Computed values

compound, symmetry, case, experiment, theory, atomic volume [Å^3/atom]
Ba₄MgAgSn₄ intermetallic, Cm, -, -, MACE-MPA-0 (machine-learned potential), 35
C₃₄H₄₄, P-1, at 4.5 GPa, "C34H44 (P-1) at ambient pressure: volume = 8.63 Å³/atom (223 K, diffraction)", HSE06+D3, 7
Ca₅Ga₂As₄ (calcium gallium arsenide), Cmce, -, -, PET-OMat-S (machine-learned potential), 30
GaIn3AlN5, R3m, -0.75% uniaxial strain along [11-20], -, DFT-HSE06, 14
MgNi2Te3, P6322, -, -, DFT-PBEsol, 20
Fe₃NiSi₄ (iron nickel silicide), R3, at 5 GPa, -, GAM, 10
C₂H₃P, Cmc2₁, at 3 GPa, -, vdW-DF3-opt2, 10
BaPd₂Sb₂ (barium palladium antimonide), C2/m, at 3 GPa, -, DFT-PBEsol, 23
TlSe-type thallium indium disulfide, -, -, TlInS2 (P63/mmc): volume = 23.43 Å³/atom (diffraction), DFT-r2SCAN, 26
La₃Ni₂Sn₇ intermetallic, Cmmm, -2.4% uniaxial strain along [010], -, SevenNet-0 (machine-learned potential), 25
Mg₂Pt₂Ga intermetallic, Immm, -, -, DFT-PBEsol, 17
Pb₃GeO₈, P2, -, -, DFT-PBEsol, 13
Zr₃W₂ intermetallic, I4/mmm, -, -, BLYP, 21
ZGP, Pmn2₁, -, ZnGeP2 (I-42d): volume = 20.05 Å³/atom (diffraction), DFT-r2SCAN, 20
IrCr₂SbO₈, Cmmm, -, -, DFT-PBEsol, 10
K₂PbBr₆ (potassium lead bromide), I4/m, -, -, LAK, 34